First-principles data

[MACE-MPA-0 (machine-learned potential)] Mg2Sn2PAs3 (Pm): formation energy = -0.29 eV per atom
[PET-OMAD-S+D3(BJ) (machine-learned potential)] Sc2GaAlN4 (scandium gallium aluminum nitride) (Cm): formation energy = -1.49 eV per atom
[SevenNet-l3i5 (machine-learned potential)] Co-Al compound Co5Al3 (Cmmm): bulk modulus = 207 GPa
[r2SCAN meta-GGA] Nb5Se4 (niobium selenide) (I4/m): calculated band gap = 0.00 eV; vs experimental value: band gap = 0 eV (a metal, no gap)
[GGA-PBEsol] GaAl2Sb3 (gallium aluminum antimonide) (P3m1): calculated smallest direct gap = 0.573 eV
[TM] Nb4Mn4Ni4Al3Ga (P-43m) (remark: doubtful: the cell isn't fully relaxed): volume = 13.1 Å³ per atom
[r2SCAN+D3(BJ)] C16H4I4P4 (P-1), at 1.5 GPa: lattice constant a = 6.470 Å, lattice constant b = 6.526 Å, lattice constant c = 11.19 Å, density = 3.162 g/cm³, mean distance to the nearest neighbour = 1.454 Å, mean distance from the P site to its 2 nearest neighbours = 1.742 Å
[LAK] Al6AsP5 (Cm), ε_[001] = +2%, uniaxial: calculated smallest direct gap = 2.545 eV
[r2SCAN+D3(BJ)] HgGaBr4 (mercury gallium bromide) (P-1): lattice constant a = 6.682 Å, lattice constant b = 6.761 Å, lattice constant c = 9.797 Å, density = 5.227 g/cm³, mean distance to the nearest neighbour = 2.381 Å
[WC] Nb3Cr3C2N4 (P3m1) (remark: doubtful: it includes the strain energy of another functional's geometry): formation energy = -0.60 eV per atom
[GGA-PBEsol] α-rhombohedral B, (11-20) in-plane biaxial strain of +2.4%, no out-of-plane cell relaxation: calculated smallest direct gap = 1.790 eV; vs experimental value: B (amorphous): smallest direct gap = 1.38 eV (film, from spectral dependence of imaginary permittivity, optical constants)
[r2SCAN+D3(BJ)] TiSn3S8 (titanium tin sulfide) (P3m1), ε_[1-100] = -2%, uniaxial: volume = 21.9 Å³ per atom
[TASK] Na3ScCl6 (R-3): calculated band gap = 5.34 eV
[GGA-PBEsol] GaAlP2 (gallium aluminum phosphide) (C2/m): longitudinal speed of sound in a polycrystal = 6.631 km/s, transverse speed of sound in a polycrystal = 3.838 km/s, elastic Debye temperature = 463.0 K
[r2SCAN meta-GGA] ZrTiO4 (zirconium titanium oxide) (R-3m): formation energy = -3.39 eV per atom; vs experimental value: ZrTiO4 (Pbcn): formation enthalpy = -2024.1 kJ/mol (298 K)
[TASK] Sr3Mg2Ag2Sb4 (strontium magnesium silver antimonide) (P-3m1): hole mass (harmonic mean over directions) = 0.139 m_e
[GGA-PBEsol] Cd2GeSiN4 (I-42m), ε_biax = +3% in the (001) plane: hole mass (harmonic mean over directions) = 1.602 m_e, energy relative to the unstrained cell = 15.77 meV/atom, mean in-plane stress, positive in tension = 6.849 GPa
[r2SCAN meta-GGA] Pb5SnS5Se (Pm), -1% uniaxial strain along [100]: energy relative to the unstrained cell = 0.336 meV/atom, uniaxial stress, positive in tension = -0.415 GPa
[PBEsol+DMFT] V2Al (I4/mmm): largest lasting moment of a d shell in the paramagnet = 0.286 μB, largest instantaneous moment of a d shell = 1.913 μB, mass enhancement of the quasiparticles = 1.355
[PET-MAD-S 1.6 (machine-learned potential)] Na-Sn-Bi compound NaSnBi (P63mc): elastic constant C44 = 12.27 GPa, Poisson's ratio (Hill average) = 0.284, longitudinal speed of sound in a polycrystal = 2.582 km/s, transverse speed of sound in a polycrystal = 1.418 km/s, elastic Debye temperature = 146.8 K
[GGA-PBEsol] Ti-Co-Au compound Ti4CoAu (P4/mmm): volume = 15.1 Å³ per atom
[optB88-vdW] TaRh2Al (P4/mmm), -1% uniaxial strain along [110]: density of states within about 0.2 eV of the Fermi level = 0.502 states/eV per atom, mean Fermi velocity = 5.985 10⁵ m/s
[GGA-PBEsol] SrCu3O4 (strontium copper oxide) (Cmmm) (remark: without LO-TO splitting): highest zone-center phonon = 553 cm⁻¹
[HSE06+D3] Ga8TeSe4S3 (P3m1), under 2 GPa: volume = 22.9 Å³ per atom
[optPBE-vdW] R-phase NiTi (P-3), sheared by +3.38% between the [0001] and [1-100] axes: density of states within about 0.4 eV of the Fermi level = 1.222 states/eV per atom
[DD-r2SCANH] CsRbWO4 (I-4), on the lattice of CsRbOsO4: calculated smallest direct gap = 8.433 eV
[HSE06 hybrid DFT] Nb-Ru compound Nb7Ru (I4/mmm): volume = 17.1 Å³ per atom
[WC] Li2CuAsS4 (I-42m): electron effective mass = 0.40 electron masses
[r2SCAN meta-GGA] Ni-Ag-In compound Ni5Ag3In4 (P3m1): density of states within about 0.4 eV of the Fermi level = 0.581 states/eV per atom
[r2SCAN meta-GGA] Ti-Pd-Pt compound Ti6PdPt (Pm-3): formation energy = -0.52 eV per atom
[HSE06 hybrid DFT] hexagonal WO3 (P6/mmm), sheared by +2.25% between the [1-100] and [0001] axes: calculated smallest direct gap = 2.503 eV, energy relative to the unstrained cell = 1.586 meV/atom, shear stress = 1.510 GPa; vs experimental value: unstrained WO3 (P21/c): smallest direct gap = 3.5 eV (direct optical gap, photoelectrochemical)
[HSE06 hybrid DFT] LiAgSc2Se4 (I-4): elastic constant C33 = 48.86 GPa, elastic constant C44 = 13.43 GPa, Poisson's ratio (Hill average) = 0.384, longitudinal speed of sound in a polycrystal = 3.578 km/s, transverse speed of sound in a polycrystal = 1.554 km/s, elastic Debye temperature = 173.8 K